DFT results

crystal, space group, case, method, remark, result, measured
CoNi7, Cmmm, -, DFT-PBEsol, doubtful: it relaxed to a cell whose proportions differ from the given one's by over 8%, enthalpy of formation 0.00 eV/atom, -
K2ScInO4, P2/m, -, DFT-r2SCAN, -, ε(0) 13.3, -
Rh3AsP, I212121, "+2.4% biaxial strain in the (100) plane, other dimensions held", r2SCAN+rVV10+SOC, -, calculated Eg 0.00 eV, -
TaWMoC3, R3, -, DFT (LDA), -, enthalpy of formation -0.23 eV/atom, -
LaNi2P2, I4/mmm, -, DFT-HSE06, -, lowest optical phonon frequency at Γ (imaginary shown as negative) 112.5 cm⁻¹, -
Al4Se3O2, C2/m, -, PET-MAD-S 1.6 (machine-learned potential), without LO-TO splitting, highest optical phonon frequency at Γ 635 cm⁻¹, -
ZnO (zinc oxide), -, +0.5% uniaxial strain along [1-100], PET-OMAD-S+D3(BJ) (machine-learned potential), without LO-TO splitting, highest optical phonon frequency at Γ 537 cm⁻¹, "ZnO (P63mc): highest zone-centre phonon 552 cm⁻¹ (the silent B1 mode, at 10 K, by inelastic neutron scattering, on a single crystal)"
HfPtNiZn, F-43m, -, DFT (LDA), -, density of states within about 0.2 eV of the Fermi energy 0.575 states/eV per atom; average vF 5.270 10⁵ m/s, -
InHCl, I4/mmm, -, DFT-r2SCAN, without LO-TO splitting, highest optical phonon frequency at Γ 4373 cm⁻¹, -
LuTaGe4, Amm2, -, DFT-HSE06, -, atomic volume 18.1 A^3/atom, -
Mg3Mn3Se4Te2, P3m1, -, PBEsol+DMFT, not the ground state, calculated Eg 1.61 eV, -
Mo3Cu, Cmmm, -, DFT (LDA), -, enthalpy of formation 0.15 eV/atom, -
Pt2Si (diplatinum silicide), I4/mmm, +3.6% shear strain between [110] and [001], HISS, -, density of states within about 0.2 eV of the Fermi energy 0.194 states/eV per atom; average vF 12.96 10⁵ m/s; E(ε) − E(0) 4.492 meV/atom; shear stress σs 2.677 GPa, -
CdMg2SeTe2, C222, -, DFT-r2SCAN, -, atomic volume 28.3 A^3/atom, -
Li2MgCl4, Cmmm, -, DFT-PBEsol, -, θD^el 336.4 K, -
AgGa3P2Se2, P-4m2, -, DFT-PBEsol, -, atomic volume 22.1 A^3/atom, -